| compound | space group | case | theory | remark | result | experiment |
|---|---|---|---|---|---|---|
| VS2 | - | sheet, +2.4% biaxial strain in its plane | DFT-PBEsol | doubtful: the cells may be in different spin or electronic states, so their differences needn't come from the stated change | work function Φ 5.58 eV | - |
| WNbPb2O6 | P4/mmm | at 8 GPa | PET-OMat-S (machine-learned potential) | - | average volume per atom 13.4 Å³ per atom | - |
| ZrNbN2 | I41/amd | - | DFT (LDA) | - | average volume per atom 11.0 Å³ per atom | - |
| zinc-blende CdSe | F-43m | - | PET-OMAD-S (machine-learned potential) | without LO-TO splitting | top zone-centre optical mode 167 cm⁻¹ | zone-centre TO phonon 169 cm⁻¹ (zincblende, 300 K) |
| Ru2NbZrSi2 | Pm | -1% uniaxial strain along [100] | DFT-PBE | - | average volume per atom 15.4 Å³ per atom | - |
| WSeTe | - | 2D sheet | DFT-r2SCAN | - | electron affinity χ 3.61 eV | - |
| CrSe2 | P63/mmc | -1% biaxial strain in the (0001) plane | DFT (LDA) | - | calculated direct band gap 0.776 eV | CrSe2 (1H (trigonal prismatic) monolayer, P63/mmc): band gap 0.75 eV (monolayer, film, nanostructure, scanning tunneling spectroscopy) |
| ordered SnS1.75Se0.25 | Cm | -1.5% biaxial strain in the (100) plane | PBEsol+D3(BJ) | - | calculated energy gap 0.91 eV | - |